First-principles data

[r2SCAN+rVV10 shifted to the HSE06 gap] CdI2-type magnesium chloride: ordinary refractive index at 589 nm = 1.74, index of refraction along c at a wavelength of 589 nm = 1.71; vs experiment: MgCl2 (R-3m): refractive index = 1.675 (at 589.3 nm, in the basal plane); MgCl2 (chloromagnesite, R-3m): refractive index = 1.59 (at 589 nm, along c)
[r2SCAN shifted to the HSE06 gap] ordered Rb₀.₅K₀.₅ScS₂ (#187): ordinary refractive index at 589 nm = 2.42, index of refraction along c at a wavelength of 589 nm = 2.25
[r2SCAN+U shifted to the HSE06 gap] Rb2UI2Br4 (C2/m): refractive index for 589 nm light polarised at an angle of 9° to the b-axis = 1.83, refractive index at 589 nm at 9° to the c axis = 1.83, refractive index at 589 nm normal to the bc plane = 1.88
[r2SCAN+rVV10 shifted to the HSE06 gap] Tl₂Ca(CO₃)₂ (#166): ordinary refractive index at 589 nm = 2.06, index of refraction along c at a wavelength of 589 nm = 1.84
[r2SCAN shifted to the HSE06 gap with spin–orbit coupling] monoclinic Ba₂BiTaO₆: refractive index at 589 nm for light polarized along b = 2.34, index of refraction at 16° to the a-axis for a wavelength of 589 nm = 2.34, refractive index at 589 nm at 20° to the c axis = 2.35
[r2SCAN+rVV10 shifted to the HSE06 gap] C₁₀H₁₈N₄O₄S₃ (#2): index of refraction at 39° to the a-axis for a wavelength of 589 nm = 1.67, refractive index at 589 nm nearly normal to the ac plane = 1.72, refractive index at 589 nm at 28° to the c axis = 1.81
[r2SCAN shifted to the HSE06 gap with spin–orbit coupling] YAtCl₂ (#12): index of refraction at 40° to the a-axis for a wavelength of 589 nm = 1.89, refractive index at 589 nm at 49° to the c axis = 2.07, refractive index at 589 nm for light polarized along b = 2.08
[r2SCAN+rVV10 shifted to the HSE06 gap] AsCl₁₁ (#2): refractive index at 589 nm at 27° to the c axis = 1.83, refractive index for 589 nm light polarised at an angle of 53° to the b-axis = 2.29, index of refraction at 44° to the a-axis for a wavelength of 589 nm = 2.84